In experiments on unstrained BaO (Fm-3m), the band gap is 3.95 eV. rock-salt BaO (space group Fm-3m) (+2.4% uniaxial strain along [001], other dimensions held) was studied in DSH, where its calculated band gap equals 4.64 eV. Within DFT-LDA, ordered InP0.25Sb0.75 (space group P-4m2) is found to have a calculated band gap of 0.00 eV. Within HSE12, RuCoNiAl3 (space group P4mm) (+2% biaxial strain in the (001) plane) is found to have a calculated band gap of 0.00 eV. Within HSE06 hybrid DFT, CdLiRbO2 (space group C2/m) ((001) plane strained biaxially by +1%) is found to have a calculated band gap of 2.61 eV. Cd2Na3Cl7 (space group I4/mmm) was studied in DFT (PBEsol), where its calculated band gap equals 2.47 eV. WPtS3Se (space group Cm) was studied in r2SCAN meta-GGA, where its calculated band gap equals 0.00 eV. In6Au2AgNi3 (space group R-3) ((0001) in-plane biaxial strain of +4.5%, no out-of-plane cell relaxation) was studied in r2SCAN meta-GGA, where its calculated band gap equals 0.00 eV. Within HSE06 hybrid DFT, Mo2RuNi (space group P4/mmm) is found to have a calculated band gap of 0.00 eV. Experimentally, InAs0.5Sb0.5 (alloy, zinc blende, F-43m) has a band gap of 0.11 eV (film, 5 K, magneto-infrared transmission). CuPt-ordered InAs0.5Sb0.5 (space group R3m) was studied in HSE06 hybrid DFT, where its calculated band gap equals 0.00 eV. ordered Mg0.25Zn0.75S0.25Te0.75 (space group Pmm2) was studied in DD-RSH-CAM, where its calculated band gap equals 2.25 eV. Within HSE06 hybrid DFT, Ca4BiTeSBr (space group I-4m2) is found to have a calculated band gap of 1.89 eV. Within HSE06 hybrid DFT, high-temperature tetragonal NbPO5 (constrained to the NbAsO5 lattice) is found to have a calculated band gap of 4.68 eV. Within HSE06 hybrid DFT, Al2B2PAs3 (space group Cm) is found to have a calculated band gap of 1.16 eV. Within HSE06+D3(BJ), SnTaZrSe6 (space group P3m1) is found to have a calculated band gap of 0.00 eV. Within HSE06 hybrid DFT, CuPt2Ta (space group I4/mmm) is found to have a calculated band gap of 0.00 eV. Measurements on MnGe (P213) at ambient pressure find a band gap of 0 eV (a metal, no gap). MnGe (space group P213) (at 5 GPa) was studied in DFT (PBEsol), where its calculated band gap equals 0.00 eV. Sb3AsNb4O16 (space group P1) was studied in r2SCAN+D3(BJ), where its calculated band gap equals 2.60 eV. Within HISS, Ti3Mg5 (space group I4/mmm) is found to have a calculated band gap of 0.00 eV. Pt5CdP (space group P4/mmm) was studied in HSEsol, where its calculated band gap equals 0.00 eV. Al2TeSe4 (space group I4/m) (-3% strain along the [110] axis, no transverse cell relaxation) was studied in DD-RSH-CAM, where its calculated band gap equals 2.31 eV. Within DFT-LDA, Bi2Co2VTi (space group P-4m2) is found to have a calculated band gap of 0.00 eV. Within vdW-DF3-opt2, Ti2V2W3 (space group R-3m) is found to have a calculated band gap of 0.00 eV. Within GLLB-SC, AlGa2As3 (space group P3m1) ((0001) plane strained biaxially by +1.2%) is found to have a calculated band gap of 1.02 eV. Rb3AuI2 (space group I4/mmm) was studied in WC, where its calculated band gap equals 3.07 eV. CaMg3 (space group Fm-3m) was studied in HSEsol, where its calculated band gap equals 0.00 eV. Within PBEsol+D3, SrTe2 (space group C2/c) is found to have a calculated band gap of 0.00 eV. Within HSE06 hybrid DFT, Ag2CuAsO4 (space group P1) is found to have a calculated band gap of 1.00 eV. Within r2SCAN meta-GGA, NiMnBaAs2 (space group F222) (remark: doubtful) is found to have a calculated band gap of 0.00 eV. Within optB88-vdW, AlZn2Cu (space group Pmm2) is found to have a calculated band gap of 0.00 eV. AcSBr (space group P4/nmm) (+1.2% uniaxial strain parallel to [001]) was studied in vdW-DF2, where its calculated band gap equals 3.08 eV. AuBa2 (space group P-3m1) was studied in HSE06 hybrid DFT, where its calculated band gap equals 0.00 eV. Ti2NbAl3 (space group Cmmm) was studied in MS2, where its calculated band gap equals 0.00 eV.